{"compound": "AlCu2Ba", "space_group": "P6_3/mmc", "method": "r2SCAN+D3(BJ)-ATM", "theoretical energy gap [eV]": 0.00}
{"compound": "ZrPbP2O8", "space_group": "P-3m1", "system": "lattice fixed to that of BaZrP2O8", "method": "PBEsol", "lowest zone-center optical phonon frequency (negative if imaginary) [cm-1]": -82.96}
{"compound": "trigonal barium disilicide", "system": "under uniaxial strain of -1.6% in the [11-20] direction", "method": "PBEsol", "volume per atom [Å³ per atom]": 24.3, "experiment": "unstrained BaSi2 (P-3m1): volume = 25.20 Å³/atom (diffraction)"}
{"compound": "Cs2ZnCl4 (dicesium zinc tetrachloride)", "space_group": "I4/mmm", "method": "PBEsol", "remark": "without LO-TO splitting", "maximum zone-center phonon frequency (no LO-TO splitting) [cm-1]": 230}
{"compound": "Sr3NF3", "space_group": "P21/m", "method": "MS1", "theoretical lowest direct band-gap energy E_dir [eV]": 2.091}
{"compound": "Ga2CdNb", "space_group": "P4/mmm", "method": "optB88-vdW", "remark": "without LO-TO splitting", "maximum zone-center phonon frequency (no LO-TO splitting) [cm-1]": 207}
{"compound": "Al7InN5AsP2", "space_group": "Pm", "system": "under uniaxial strain of -1% in the [010] direction", "method": "PET-OMAD-S (machine-learned potential)", "lowest zone-center optical phonon frequency (negative if imaginary) [cm-1]": 52.77}
{"compound": "WPtAg", "space_group": "P4/nmm", "method": "PBEsol", "mean density of states in a window of roughly ±0.2 eV centred on E_F [states/eV per atom]": 0.403, "G_VRH [GPa]": 79.86, "Young's modulus E in the Hill approximation [GPa]": 213.1, "elastic stiffness c11 [GPa]": 419.0, "elastic stiffness c12 [GPa]": 112.5, "elastic stiffness c13 [GPa]": 148.3}
{"compound": "KAsO3", "space_group": "R-3", "method": "PBEsol", "volume per atom [Å³ per atom]": 13.3, "experiment": "KAsO3 (P21/c): volume = 17.18 Å³/atom (100 K, diffraction)"}
{"compound": "Cu4Ag", "space_group": "C2/m", "method": "r2SCAN", "theoretical energy gap [eV]": 0.00}
{"compound": "Ca4GaP", "space_group": "P4/mmm", "method": "PBEsol", "elastic stiffness c33 [GPa]": 79.73, "elastic stiffness c44 [GPa]": 15.31, "direction-averaged ω_p [eV]": 1.584, "ω_p (basal plane) [eV]": 1.632, "c-axis Drude plasma frequency [eV]": 1.483, "product of resistivity and electron mean free path, averaged over directions [10⁻¹⁶ Ω m²]": 45.07}
{"compound": "GaAg2BS4", "space_group": "I-4", "method": "r2SCAN", "bulk modulus [GPa]": 81}